DFT results

GGA-PBE gives a (010) film of cobalt monoboride (~11 Å thick, outermost B replaced by C) a net magnetization of 0.06 μB/atom.
LDA gives CoP (Pnma) a density of electronic states g(E) within roughly 0.2 eV on either side of the Fermi level of 0.511 states/eV per atom.
PBE+D3(BJ) predicts that TiSSe (P3m1) has a ΔH_f of -1.27 eV atom⁻¹.
GGA-PBEsol gives a neutral Ag vacancy in AgCuPO4 (P21/c) (28-atom cell, from the pure elements) an energy of formation of 0.55 eV.
GGA-PBE gives the (11-20) face of La2ScFeO6 (#187) (d_slab = 7.6 Å) (remark: not the ground state) an ionization potential (IP) of 3.20 eV.
r2SCAN+D4 gives a neutral tellurium antisite on the indium site in chalcopyrite silver indium telluride (supercell size: 32 atoms) (remark: doubtful) a net spin magnetization integrated over the cell of 0.252 μ_B and a maximum local spin moment of 0.083 μ_B.
r2SCAN+rVV10 gives pentlandite nonacobalt octasulfide a density of electronic states g(E) within roughly 0.4 eV on either side of the Fermi level of 0.410 states/eV per atom.
SevenNet-l3i5 (machine-learned potential) gives a neutral scandium vacancy (site 3 of 3) in Sc3InAl2N6 (#156) (48-atom cell, μ_i = μ_i(pure element)) an energy of formation of 7.61 eV.
r²SCAN gives the (11-20) face of GaAl3As3Bi (#160) (d_slab = 6.2 Å) a calculated lowest direct bandgap of 0.292 eV.
GGA-PBE gives a neutral germanium vacancy in magnesium germanium nitride (#156) (biaxial ε_∥ = +2%, (0001) plane in the ordered lattice's basis, cell size 36 atoms, μ_i at pure-element values) (remark: doubtful: it includes the strain energy of another functional's geometry) an energy of formation of 6.03 eV.
GGA-PBEsol predicts that a tin-for-thallium substitution in B2 MgTl (#221) (Sn doping level: 25%) has a lattice parameter a of 3.617 Å, an average nearest-neighbor distance at the 8-coordinate dopant site of 3.133 Å and a per-atom volume change ΔV/V_0 of 0.076 %.
GGA-PBEsol predicts that In2Ga3AlN6 (#8) has a lattice parameter a of 17.16 Å, a unit-cell parameter b of 3.276 Å, a c of 5.672 Å, a calculated density of 6.068 g/cm^3, an avg. NN distance r_NN of 1.950 Å and a β (conventional cell) of 109.3 degrees.
r²SCAN predicts that a bismuth-for-hafnium substitution in Hf2Zr2C3N (#166) (site fraction 1/8) has a density of electronic states g(E) within roughly 0.4 eV on either side of the Fermi level of 0.122 states/eV per atom.
GGA-PBE predicts that a phosphorus-for-carbon substitution in Si2CGe (#160) (site fraction 1/7) has a density of electronic states g(E) within roughly 0.4 eV on either side of the Fermi level of 0.208 states/eV per atom.
WC gives the (110) face of triiron silicide (#225) (d_slab = 7.8 Å) (remark: doubtful: it includes the strain energy of another functional's geometry) a γ_surf of 2.71 J m⁻².
GGA-PBEsol gives a neutral lanthanum vacancy (site 1 of 5) in La5YO9 (#8) (45-atom cell, μ_i = μ_i(pure element)) an energy of formation of 12.48 eV.
GGA-PBEsol gives ferroelectric lithium tantalate (#161) a calculated density of 7.442 g/cm^3, an avg. NN distance r_NN of 1.945 Å, a lattice parameter a of 5.144 Å and a mean nearest-neighbour (NN) distance of tantalum for a coordination number of 6 of 1.990 Å. Measurements on it find a density of 7.45 g/cm³ (trigonal, single crystal, 298 K) and a = 5.153, c = 13.767 Å (powder XRD).
MS2 predicts that the (001) surface of rock-salt TaC (Fm-3m) (4.5 Å film) (remark: doubtful: it includes the strain energy of another functional's geometry) has a γ_surf of 1.99 J m⁻². In the lab, TaC (phase not stated) shows a mean surface energy of 1.29 J/m² (1373 K).
LDA predicts that the (100) face of LiC (#71) (d_slab = 10.9 Å) has a calculated band gap of 3.12 eV.
LDA gives an aluminum-for-zinc substitution in Mg2ZnO3 (#164) (Al doping level: 25%) an average nearest-neighbor distance at the 6-coordinate dopant site of 1.982 Å and a per-atom volume change ΔV/V_0 of 4.402 %.
r²SCAN predicts that Nb4AsN3 (#5) has an enthalpy of mixing ΔH_mix from the I41md end members NbN and NbAs of 387.5 meV atom⁻¹.
GGA-PBE gives the (100) face of IrSbTe (#29) (d_slab = 6.4 Å) a calculated lowest direct bandgap of 0.549 eV.
GGA-PBEsol predicts that SnSiGe2 (#115) has a calculated HOMO-LUMO energy gap ΔE_HL of 0.000 eV.
GGA-PBE gives a niobium-for-vanadium substitution in V2HfMoO8 (#65) (site fraction 1/4) a lattice parameter a of 6.695 Å, a unit-cell parameter b of 6.692 Å, a c of 6.105 Å, an average nearest-neighbor distance at the 6-coordinate dopant site of 2.001 Å and a per-atom volume change ΔV/V_0 of 2.682 %.